DFT results

Within QSGW with the vertex, hexagonal GaN (r²SCAN-relaxed geometry) is found to have a calculated Eg^dir of 3.89 eV. Experimentally, it has a band gap of 3.45 eV (298 K, direct).
hexagonal Cs3As (space group P6_3cm, #185) (cell and ions relaxed in r2SCAN+rVV10) was studied in PBE0, where its calculated Eg^dir equals 1.32 eV.
chalcopyrite MgSiP2 (space group I-42d) (on the r2SCAN structure) was studied in G0W0@HSE06, where its calculated Eg^dir equals 2.49 eV. In the lab, it shows a band gap of 2.03 eV (chalcopyrite, 298 K, pseudodirect, E perpendicular to c, photoconductivity).
n = 2 Ruddlesden–Popper Sr3Ti2O7 (r²SCAN-relaxed geometry) was studied in GLLB-SC, where its calculated Eg^dir equals 4.22 eV.
Within mTASK, rhombohedral BiI3 (cell and ions relaxed in r2SCAN+rVV10) is found to have a calculated Eg^dir of 3.52 eV. In the lab, BiI3 (R-3) shows a smallest direct gap of 1.96 eV (single crystal, spectroscopic ellipsometry).
Within r²SCAN0, zinc-blende ZnS is found to have a calculated Eg^dir of 4.38 eV. In experiments on it, the band gap is 3.6 eV (sphalerite, at Γ).
Within PBEsol-1/2, orthorhombic CsBi3Se5 (space group Pnma, #62) (cell and ions relaxed in r2SCAN+rVV10) is found to have a calculated Eg^dir of 1.96 eV.
Within r²SCANh, Bi2MoO6 (space group P21/c) is found to have a calculated Eg^dir of 3.72 eV.
triclinic K2Au2SnS4 (space group P-1, #2) was studied in HSE, where its calculated Eg^dir equals 3.10 eV.
Within evGW0, wurtzite MgTe (space group P63mc) (on the r2SCAN+rVV10 structure) is found to have a calculated Eg^dir of 4.30 eV. In the lab, MgTe (P63mc) shows a band gap of 3.49 eV (β, wurtzite, direct).
Within HSE, Sr2CdGe2OS6 (space group P-421m) is found to have a calculated Eg^dir of 3.65 eV. Measurements on Sr2CdGe2OS6 (P-421m) find a band gap of 2.95 eV (optical).
layered LiCoO2 (space group R-3m, #166) (cell and ions relaxed in r2SCAN+U) was studied in HLE17, where its calculated Eg^dir equals 1.97 eV.
Within DD-RSH-CAM with spin-orbit coupling, monoclinic Cs3Nb2AsSe11 (space group Cc, #9) (cell and ions relaxed in r2SCAN+rVV10) is found to have a calculated Eg^dir of 2.46 eV.
rock-salt SrO (r²SCAN-relaxed geometry) was studied in HSE06 with spin-orbit coupling, where its calculated Eg^dir equals 4.85 eV. Experiment gives SrO (Fm-3m) a smallest direct gap of 5.79 eV (NaCl structure, 2 K, at X).
Within PBE0, Ho-211 (BaHo2CuO5) (remark: 4f levels left out) is found to have a calculated Eg^dir of 4.55 eV.
Within r²SCAN, vysotskite (PdS) (space group P4_2/m, #84) is found to have a calculated Eg^dir of 0.30 eV. Measurements on it find a band gap of 1.6 eV.